Simulation summary

[PBEsol] GaAuScY [No. 131]: volume per atom = 21 Å^3/atom
[PBEsol] SbFeO₂F₂ [No. 15], (100) in-plane biaxial strain of +2%: volume per atom = 14 Å^3/atom; vs measured: unstrained SbFeO2F2 (C2/c): volume 13.15 Å³/atom (293 K, diffraction)